First-principles data

With DFT-PBEsol, we obtain for In6P2As3Sb (P3m1) a formation energy of -0.04 eV/atom.

With MACE-MPA-0 (machine-learned potential), we obtain for magnesium metagermanate (R32, no. 155) a lowest optical phonon at the zone centre (negative if imaginary) of 198.5 cm⁻¹.

With PET-OMat-S (machine-learned potential), we obtain for Mn3Co3AsSbP (P-6, no. 174) (P = 7.5 GPa) a volume of 12.6 Å³/atom.

Calculations on W2Nb2S3Se5 (Pm) with DFT-PBE (remark: doubtful) yield a density of states within about 0.4 eV of the Fermi level of 0.469 states/eV per atom.

Experiment gives unstrained Si3N4 (Fd-3m) a band gap of 4.85 eV (powder, soft X-ray emission and absorption). Calculations on beta-silicon nitride (-0.75% biaxial strain parallel to (0001)) with DFT-PBE yield a calculated smallest direct gap of 4.392 eV.

Calculations on SnGeS3Se (P1, no. 1) (+1.5% biaxial strain parallel to (001)) with DFT-r2SCAN yield a mean electron effective mass of 0.40 m_e.

Calculations on HfSnS2Se2 (Cm, no. 8) with DFT-PBEsol yield a volume of 24.3 Å³/atom.

Calculations on Ga3AlP2As2 (I212121) with DFT-PBEsol yield a volume of 21.8 Å³/atom.

Calculations on K4ZnCSe (R3m, no. 160) (-1% biaxial strain parallel to (0001)) with DFT (LDA) yield an energy relative to the unstrained cell of 0.817 meV/atom and a mean in-plane stress, positive in tension of -0.485 GPa.

Calculations on ScBP2 (P3m1, no. 156) with MACE-MPA-0 (machine-learned potential) (remark: doubtful: it relaxed to a cell whose proportions differ from the given one's by over 8%) yield an elastic constant C11 of 123.5 GPa, an elastic constant C12 of 45.28 GPa, an elastic constant C13 of 6.76 GPa, an elastic constant C33 of 104.6 GPa and an elastic constant C44 of -241.9 GPa.

Calculations on In2GaSb3 (P3m1, no. 156) with PBE+D3(BJ) (remark: doubtful) yield a density of states within about 0.2 eV of the Fermi level of 0.034 states/eV per atom.

With vdW-DF2, we obtain for MoSeTe (R3m, no. 160) (sheared by +4.5% between the [1-100] and [11-20] axes) (remark: without LO-TO splitting) a highest zone-center phonon frequency of 279 cm-1.